Simulation summary

K<sub>2</sub>NpF<sub>6</sub> in Immm, #71 by r²SCAN => cell volume per atom 17 Å^3/atom
EuV<sub>2</sub>Al<sub>20</sub> in Fd-3m, #227 by r²SCAN => cell volume per atom 16 Å^3/atom; vs observed: volume 16.85 Å³/atom (diffraction)
ZnMnSnO<sub>4</sub> in Imma, #74 by r2SCAN+U => cell volume per atom 12 Å^3/atom
MgZn<sub>2</sub>Ga in P4/mmm, #123 by r²SCAN => cell volume per atom 16 Å^3/atom
SmAg(C2O4)(SO4)·2H2O in P21/c by r2SCAN+rVV10 => cell volume per atom 10 Å^3/atom
Cs<sub>2</sub>RbNpBr<sub>6</sub> in P2<sub>1</sub>/c, #14 by r2SCAN+rVV10 => cell volume per atom 42 Å^3/atom
Ca<sub>4</sub>Ag<sub>2</sub>ZnIn in R-3m, #166 by r²SCAN => cell volume per atom 26 Å^3/atom
Ti3AsN in Cmcm by r²SCAN => cell volume per atom 13 Å^3/atom
Sc2Zn2Ga in C2/m by r²SCAN => cell volume per atom 18 Å^3/atom
MgGa<sub>2</sub>Sn<sub>2</sub> in P4/mbm, #127 by r²SCAN => cell volume per atom 22 Å^3/atom
Cs<sub>2</sub>RbPaSe<sub>4</sub> in P2/m, #10 by r2SCAN+rVV10 => cell volume per atom 37 Å^3/atom
Tl<sub>3</sub>SeF in P2<sub>1</sub>/m, #11 by r2SCAN+rVV10 => cell volume per atom 27 Å^3/atom
Cu<sub>2</sub>MgV<sub>2</sub>O<sub>8</sub> in C2/m, #12 by r2SCAN+U => cell volume per atom 11 Å^3/atom; vs observed: Cu2MgV2O8 (P21/c): volume 11.92 Å³/atom (diffraction)
Sr<sub>2</sub>AlSn in P2<sub>1</sub>/m, #11 by r²SCAN => cell volume per atom 34 Å^3/atom
Ag2CuNpO6 in C2/m by r2SCAN+U => cell volume per atom 13 Å^3/atom
Li3Cu2W4O16 in P1 by r²SCAN => cell volume per atom 11 Å^3/atom
RbKZn<sub>2</sub>As<sub>2</sub> in P-3m1, #164 by r2SCAN+rVV10 => cell volume per atom 27 Å^3/atom
Sr<sub>2</sub>Ir<sub>3</sub>In<sub>5</sub> in Cmc2<sub>1</sub>, #36 by r²SCAN => cell volume per atom 23 Å^3/atom
PtSi<sub>4</sub>P<sub>4</sub> in P1, #1 by r²SCAN => cell volume per atom 18 Å^3/atom
ScRhO<sub>3</sub> in P2<sub>1</sub>/c, #14 by r²SCAN => cell volume per atom 10 Å^3/atom
Ca<sub>2</sub>AgIn<sub>5</sub> in I4/mmm, #139 by r²SCAN => cell volume per atom 25 Å^3/atom
Hf2TaIn in P4/mmm by r²SCAN => cell volume per atom 21 Å^3/atom
CsNiFeF6 in Imma by r2SCAN+U => cell volume per atom 16 Å^3/atom
CdScInCl<sub>6</sub> in P312, #149 by r2SCAN+rVV10 => cell volume per atom 29 Å^3/atom
KPt<sub>4</sub>Ge<sub>4</sub> in I422, #97 by r²SCAN => cell volume per atom 20 Å^3/atom
KBe2GaCl6 in C2/c by r2SCAN+rVV10 => cell volume per atom 23 Å^3/atom
C12H12N4 in C2/c by r2SCAN+rVV10 => cell volume per atom 9 Å^3/atom
Ru<sub>2</sub>MoGa in Fm-3m, #225 by r²SCAN => cell volume per atom 14 Å^3/atom
AsO<sub>2</sub> in P-1, #2 by r2SCAN+rVV10 => cell volume per atom 13 Å^3/atom; vs observed: AsO2 (Pnma): volume 13.63 Å³/atom (diffraction)
Ag2Au2Al in Cmc21 by r²SCAN => cell volume per atom 17 Å^3/atom
Na<sub>3</sub>Ce<sub>2</sub>MgS<sub>6</sub> in C2/m, #12 by r²SCAN => cell volume per atom 23 Å^3/atom
Cu2CrTe3 in C2/m by r²SCAN => cell volume per atom 24 Å^3/atom